Simulation summary

Within PBE+U, Mg2MnV2O8 in C2/c, monoclinic is found to have a volume of 10.8 A^3/atom.
AuGaTe2 in P-3m1 was studied in DFT-r2SCAN, where its volume equals 24.9 A^3/atom.
Within SevenNet-l3i5 (machine-learned potential), ordered SnSe0.5S1.5 in R-3m, rhombohedral is found to have a bulk modulus K of 33 GPa.
Within PBE+D3(BJ), SrPbAsBr in Pmm2, orthorhombic (pressurized to 1.5 GPa) (remark: doubtful) is found to have a lattice parameter b of 4.980 Å and a cell parameter along the c axis of 7.629 Å.
Within SevenNet-l3i5 (machine-learned potential), Cu3CSe in Pmmm, orthorhombic (+1% uniaxial strain parallel to [100]) is found to have a volume of 14.1 A^3/atom.
GaSc2N3 in P3m1 was studied in MACE-MPA-0 (machine-learned potential), where its formation energy per atom equals -1.27 eV per atom.
Hf3Nb2N5 in R-3m (at 3 GPa) was studied in SCAN, where its DOS near EF (about ±0.2 eV) equals 0.331 states/eV per atom.
Eu2MgO3 in Immm, orthorhombic (-1.6% (010) biaxial strain) was studied in DFT-PBEsol, where its magnetic moment equals 2.33 μB/atom.
Within PBE+D3(BJ), copper antimony diselenide (CuSbSe2) in Immm, orthorhombic is found to have a volume of 26.8 A^3/atom.
Within PBE+D4, a sheet of As4S3Se3 (-1% biaxial strain in its plane) is found to have a computed Eg^dir of 1.114 eV.
barium manganese arsenide (BaMn2As2) in I4/mmm, tetragonal was studied in DFT-PBE (remark: not the ground state), where its DOS near EF (about ±0.2 eV) equals 0.706 states/eV per atom, its spin polarization near the Fermi level equals -15.64 % and its maximum spin magnetic moment on a single atom equals 1.843 μ_B. Experiment gives BaMn2As2 (tetragonal ThCr2Si2-type, I4/mmm) an ordered moment of 3.88 μB (for Mn, 10 K, neutron powder diffraction).
CdSnO2 in P4mm, tetragonal (constrained to the PbSnO2 lattice) was studied in DFT (LDA), where its computed Eg^dir equals 0.984 eV.